Computed values

crystal, space group, case, theory, remark, net spin moment [μ_B/atom], measured
Fe5PtPdNi, Amm2, +1% biaxial strain in the (001) plane, PBEsol, -, 1.83, -
TaCo₂, Fd3̄m, -, LDA, -, 0.04, -
CuZn₂P₂O₈, P1̄, -, GAM, -, 0.08, -
Co₄NiAg₃, R3̄m, -, PBEsol, -, 0.94, -
CsLiIrCl₆, P312, -, LDA, -, 0.10, -
rhombohedral LaFeO3, R-3c, -1% uniaxial strain along [11-20], PBEsol, -, 0.58, "unstrained LaFeO3 (orthorhombic perovskite, Pnma): saturation moment per atom 0.0088 μB (single crystal, in a saturating field, weak ferromagnetic moment of canted antiferromagnet, bulk)"
MnNi₁₄Sn, P4/mmm, -, PBEsol, -, 0.61, -
K₂IrCl₂Br₄, I4/mmm, -, PBEsol, doubtful: the smearing may have much effect on the result, 0.09, -
AlB2-type manganese diboride, -, +3.38% shear strain between [1-100] and [0001], r²SCAN, -, 0.00, "unstrained MnB2 (P6/mmm): saturation moment per atom 0.19 μB (per Mn atom, corrected for Mn3B4 impurity)"
Co2Ge, Pnma, +1.6% uniaxial strain along [010], SOGGA, -, 0.33, -
CrB-type manganese monoboride, -, "+1.6% biaxial strain in the (010) plane, other dimensions held", vdW-DF2, -, 0.79, "unstrained MnB (Cmcm): saturation moment per atom 0.77 μB (10 K, vibrating-sample magnetometry)"
Zn₇CuO₈, P4/mmm, "+2% biaxial strain in the (110) plane, other dimensions held", PBEsol, -, 0.03, -